DFT results

CoNiSi2 in Pmn21 by DFT (PBEsol) → longest Co bond length in the first coordination shell 2.705 angstrom
Al3P2As in P3m1, +2.4% biaxial (0001) strain at constant perpendicular cell length by GW (G0W0@PBE) → theoretical minimum direct band gap 2.723 eV
K3Au3Bi2 in P-6m2 by PET-OMat-S (machine-learned potential) (remark: without LO-TO splitting) → ω_max(Γ) 199 cm⁻¹
HfGeTi2O8 in Pmm2 by hybrid DFT (HSE06) → theoretical minimum direct band gap 3.873 eV
Ba2AuSbS4 in Pmmm, at 0.5 GPa by DFT (PBE) (remark: doubtful: it relaxed to a cell whose proportions differ from the given one's by over 8%) → mean atomic volume 28.4 Å³ per atom
ScZn3Ag4 in Im-3m by PET-MAD-S 1.6 (machine-learned potential) → heat of formation -0.04 eV/atom
ordered W0.5Mo0.5O3 in Pmm2 by DFT (r2SCAN) (remark: doubtful: it includes the strain energy of another functional's geometry) → heat of formation -2.18 eV/atom
stannic oxide (SnO2) in P42/nmc, same cell size and shape as ZrO2 by GW (G0W0@PBEsol) → theoretical minimum direct band gap 2.099 eV; vs measured: unstrained SnO2 (rutile, P42/mnm): band gap 3.5 eV
InGa2AlSb4 in Pmm2 by PW91 (remark: doubtful: the gap is so narrow that the bands may be inverted) → reciprocal of the direction-averaged inverse hole effective mass 0.043 mₑ
PbBi2ZrO6 in Pmm2 by hybrid DFT (HSE06) → theoretical minimum direct band gap 2.252 eV
CoFe in Cmmm, ε_[001] = +1.5%, uniaxial by DFT-LDA → average DOS within approximately ±0.2 eV of the Fermi level 0.964 states/eV per atom, mean Fermi speed 3.388 10⁵ m/s, near-EF spin polarization -64.07 %, maximum local spin moment 2.546 μ_B, strain energy Es 2.072 meV/atom, σ (uniaxial, tension positive) 4.204 GPa; vs measured: unstrained CoFe (CuZn type, Pm-3m): ordered moment 3 μB (for Fe, ordered state)
Sr3CoFe2O6 in P4/mmm by SevenNet-l3i5 (machine-learned potential) → mean atomic volume 14.3 Å³ per atom
Mg2SnSiO6 in R3, same cell size and shape as Mg2GeSiO6 by DFT (r2SCAN) → theoretical minimum direct band gap 4.657 eV
In3GaSe3S in P3m1, at 1 GPa by r2SCAN+D3(BJ) → wavenumber of the lowest-lying optical phonon at the Brillouin zone centre (negative if imaginary) 21.38 cm⁻¹
delta-titanium mononitride, +3% biaxial (001) strain at constant perpendicular cell length by MEAM (force field) → wavenumber of the lowest-lying optical phonon at the Brillouin zone centre (negative if imaginary) 461.3 cm⁻¹
BaPbSn2O6 in P4/mmm, +0.5% uniaxial strain along [100] by DFT (PBEsol) → strain energy Es 0.198 meV/atom, σ (uniaxial, tension positive) 1.152 GPa
hafnium trisulphide (HfS3) in P21/m by hybrid DFT (HSE06) → theoretical bandgap energy 1.91 eV; vs measured: band gap 2.45 eV (monoclinic P2_1/m, single crystal, UV-VIS absorption)
B2 AuZn in Pm-3m by DFT (PBEsol) → mean atomic volume 15.3 Å³ per atom; vs measured: volume 15.48 Å³/atom (diffraction)
FeCoB2 in Amm2 by PET-OMat-S (machine-learned potential) → bulk elastic modulus 281 GPa
Ag3CuIn8 in C222, under biaxial strain of -1.5% in the (001) plane by DFT (r2SCAN) → longest In bond length in the first coordination shell 3.806 angstrom, perpendicular strain ε⊥ along the (001) normal 0.883 %
MnFe2Pt in Pmm2 by DFT-LDA → average DOS within approximately ±0.2 eV of the Fermi level 0.922 states/eV per atom, near-EF spin polarization -7.57 %, maximum local spin moment 3.209 μ_B
Pb2Si2CGe3 in Cmm2, on the lattice of Sn2Si2CGe3 by DFT (PBEsol) → average DOS within approximately ±0.4 eV of the Fermi level 0.080 states/eV per atom
MgBr2, sheet by DFT (PBEsol) → IP 7.34 eV
Bi2NbTe3 in P-3m1 by DFT (PBEsol) (remark: doubtful) → average DOS within approximately ±0.2 eV of the Fermi level 1.021 states/eV per atom